First-principles data

PET-OMat-S+D3(BJ) (machine-learned potential) predicts that Mg2CdZnSe4 [P-4m2] has a bulk modulus K of 52 GPa.
GFN1-xTB (tight binding) gives TiSi4C5 [I-4, no. 82] ((001)-plane biaxial strain: +3.6%) a strain energy of 23.60 meV/atom and an average in-plane stress (tensile positive) of 9.138 GPa.
OFR2 gives PbZn3S2Se2 [Cmm2, no. 35] a hole effective mass (harmonic mean over directions) of 0.766 m_0.
SevenNet-l3i5 (machine-learned potential) predicts that Cs3Ta2NbO9 [Cmmm, no. 65] has a lowest zone-center optical phonon frequency (negative if imaginary) of -291.3 cm-1.
PBEsol predicts that TiNbVW [F-43m, no. 216] ((001)-plane biaxial strain: -0.75%) (remark: without LO-TO splitting) has a maximum zone-center phonon frequency (no LO-TO splitting) of 245 cm-1.
PET-OMAD-S+D3(BJ) (machine-learned potential) gives InGa3Al2P6 [Pmm2, no. 25] a Debye temperature from elastic constants of 393.5 K.
r²SCAN predicts that Ca2Au2SeTeF2 [P4mm, no. 99] (constrained to the Ca2Ag2SeTeF2 lattice) (remark: without LO-TO splitting) has a maximum zone-center phonon frequency (no LO-TO splitting) of 291 cm-1.
r2SCAN+D3(BJ) predicts that CdTe [Pmmn, no. 59] has a theoretical lowest direct band-gap energy E_dir of 1.383 eV. Experimentally, CdTe (F-43m) has a band gap of 1.44 eV.
PBEsol+D3 gives MgAlB4 [Immm, no. 71] a ΔEf of -0.18 eV/atom.
r²SCAN gives Hf3ZrIn2 [P-3m1, no. 164] a mean density of states in a window of roughly ±0.4 eV centred on EF of 0.900 states/eV per atom, a maximum zone-centre phonon frequency ω_max of the modelled cell of 174.8 cm-1 and an E_mix (ref. Zr2In and Hf2In, both P63/mmc) of 0.855 meV/atom.
MACE-MPA-0 (machine-learned potential) predicts that LaAu2Cd2 [Fmmm, no. 69] has a maximum zone-centre phonon frequency ω_max of the modelled cell of 153.3 cm-1.
HSE06 gives Cd4Hg2S4TeSe [P1] (+3% biaxial strain in the (001) plane) a theoretical lowest direct band-gap energy E_dir of 0.997 eV.